Calculated properties

compound; space group; system; experimental value; theory; remark; result
Sn2Be2As3P; #5; -; -; r2SCAN; -; lattice thermal conductivity in its best direction at 300 K by the Boltzmann equation in r2SCAN 26.41 W/(m K)
Rb2KCrCl6; Fm-3m; -; -; HSE06; -; "computed least direct gap 4.22 eV; density 2.62 g/cm³; energy above competing phases 19 meV/atom"
NaTlS2 (sodium thallium sulfide); #33; -; -; r²SCANh; without LO-TO splitting; highest zone-center phonon 310 cm-1
Ba5In2Sb6 (barium indium antimonide); #55; -; -; r²SCAN+rVV10; -; "shear modulus 22 GPa; Young's modulus 54 GPa"
TiNb2C3 (titanium niobium carbide); #12; -; -; r²SCAN+rVV10; -; bulk modulus 300 GPa
La2Fe2S5 (lanthanum iron sulfide); #36; gap: own, wavelength: 589, thickness: 500; -; r²SCAN with independent particles and r²SCAN's gap, where absorption reaches 1 per μm; -; photon energy at which absorption reaches 1 per μm 0.53 eV
CdBeTe2 (cadmium beryllium telluride); #122; -; -; r2SCAN; -; magnetic moment 0.0 μB/atom
BaY2ZnO5 (barium yttrium zinc oxide); #62; -; volume = 13.81 Å³/atom (diffraction); r2SCAN; -; volume 14 Å³/atom
Ti2Si; I4/mcm; (111) surface; -; r2SCAN; -; work function 3.9 eV
Ag-Zn-Al compound Ag4Zn3Al2; #2; -; -; r2SCAN; -; volume 16 Å³/atom
MoY2Te3O12; #62; -; -; G₀W₀@r²SCAN; -; "electrons' onset of fast impact ionisation by G0W0 8.67 eV; computed band gap by G0W0, as the ionisation rates use it 4.92 eV; holes' onset of fast impact ionisation by G0W0 8.8 eV; lifetime of electrons 15 eV above the conduction bottom by G0W0 1.26 fs"
MoFe2 Laves phase; P63/mmc; -; -; r²SCAN+DMFT at 600 K with a fixed double counting, paramagnetic, with an assumed rate for phonons; -; resistivity at 600 K by DMFT 59.4 μΩ cm
Al2Te4O11; #1; -; -; HSE06; -; magnetic moment 0.0 μB/atom
Sc2PtGe (scandium platinum germanide); #38; -; -; r2SCAN; -; computed band gap 0.0 eV
Ho5GaS4 (holmium gallium sulfide); #87; -; -; r2SCAN; 4f moments left out; magnetic moment 0.0 μB/atom
kesterite ZnAg2GeS4; -; -; -; Boltzmann equation in r²SCAN; -; "share of the lattice thermal conductivity that is tunnelling between modes in r2SCAN at 300 K 17.04 %; ratio of the best direction's lattice thermal conductivity to the worst's at 300 K by the Boltzmann equation in r2SCAN 1.21; lattice thermal conductivity in its worst direction at 300 K by the Boltzmann equation in r2SCAN 0.63 W/(m K); mean width of the phonons, as a share of their frequency, in r2SCAN at 300 K 4.2 %; mean lattice thermal conductivity at 300 K by the Boltzmann equation in r2SCAN 0.72 W/(m K)"